Calculated properties

Within DFT (r2SCAN), Co$_{3}$PtSi$_{8}$ (C2/m, monoclinic) is found to have a volume of 13.2 Å³/atom. tin dioxide (SnO$_{2}$) (Fd$\bar{3}$m, cubic) was studied in DFT (PBEsol), where its volume equals 28.6 Å³/atom. When SnO2 (P42/mnm) is measured, the volume is 11.91 Å³/atom (diffraction). SnZnO$_{2}$ (P4mm, tetragonal) was studied in DFT (PBEsol) (remark: doubtful), where its electron effective mass equals 0.31 m_e. RuNbN (P3m1, trigonal) was studied in DFT (PBEsol), where its density equals 9.210 g/cm³, its mean distance to the nearest neighbour equals 2.091 Å, its lattice constant a equals 3.176 Å, its lattice constant c equals 4.293 Å and its mean distance from the Ru site to its 3 nearest neighbours equals 2.123 Å. Y$_{2}$GaInN$_{4}$ (R3m, rhombohedral) (in the unit cell of Y$_{2}$ScInN$_{4}$) was studied in DFT (PBEsol) (remark: doubtful), where its mean electronic relative permittivity equals 10.52 and its long-wavelength refractive index (mean over directions) equals 3.244. MgZnO$_{2}$ (P3m1, trigonal) was studied in vdW-DF-cx, where its energy relative to the Cm structure equals 1.98 meV/atom. Pb$_{4}$GeSeTe$_{4}$ (R3m, rhombohedral) (-0.8% isotropic strain within the (0001) plane) was studied in MACE-MPA-0 (machine-learned potential), where its volume equals 32.6 Å³/atom. Within rVV10, ZrI4 (P2/c) (+2.4% uniaxial strain along [100], other dimensions held) is found to have a calculated band gap of 1.69 eV. hexagonal La2O3 (P-3m1) was studied in DFT (PBE), where its formation energy equals -3.45 eV/atom. In the lab, it shows a formation enthalpy of -1790 kJ/mol (298 K, thermochemical tables). Within DFT (PBE), SrMgSeTe (R3m, rhombohedral) (in the unit cell of BaMgSeTe) is found to have a mean distance to the nearest neighbour of 3.071 Å and a mean distance from the Sr site to its 6 nearest neighbours of 3.303 Å. Within DFT (PBE), cubic perovskite GeTiO$_{3}$ (remark: doubtful) is found to have an electron effective mass of 0.28 m_e. Within DFT (PBEsol), monoclinic sodium hydroxide (+1.5% uniaxial strain parallel to [010]) is found to have a volume of 10.6 Å³/atom. As measured, unstrained NaOH (P21/m) has a volume of 10.98 Å³/atom (diffraction).